Calculated properties

Within PBEsol, calcium magnesium antimonide (CaMg<sub>2</sub>Sb<sub>2</sub>) (P-3m1) (+3% biaxial strain in the (0001) plane) is found to have a softest optical mode frequency at q = 0 (negative if unstable) of 73.36 1/cm, a lattice thermal conductivity at 300 K, averaged over x, y and z of 3.913 W/mK, a phonon thermal conductivity κ<sub>ph</sub> in the plane normal to c at 300 K of 4.003 W/mK, a c-axis phonon thermal conductivity κ<sub>ph</sub> at T = 300 K of 3.733 W/mK and a mean κ<sub>lat</sub> of the monoisotopic crystal at T = 300 K of 3.954 W/mK. In experiments on unstrained CaMg2Sb2 (P-3m1), the thermal conductivity is 4.55 W/(m K) (polycrystal, 295 K, laser flash).

Ba<sub>2</sub>N<sub>2</sub>H (C2/c) (-2% biaxial strain in the (001) plane) was studied in HSE06, where its density of states within about 0.2 eV of the Fermi energy equals 0.131 states/eV per atom.

ZrCoNiZn intermetallic (F-43m) (-0.5% uniaxial strain along [111]) was studied in HSE06, where its density of states within about 0.2 eV of the Fermi energy equals 0.656 states/eV per atom, its average band velocity magnitude at E<sub>F</sub> equals 3.996 10⁵ m/s, its strain energy equals 0.222 meV atom⁻¹ and its longitudinal stress in uniaxial tension (+) or compression (−) equals -1.070 GPa.

Within r2SCAN, rubidium platinum phosphide (Rb<sub>2</sub>PtP<sub>2</sub>) (Cmcm) (on the lattice of Cs2PtP2) is found to have a mean nearest-neighbour distance of 2.740 angstrom and an average Rb-site bond length (first coordination sphere) of 3.804 angstrom.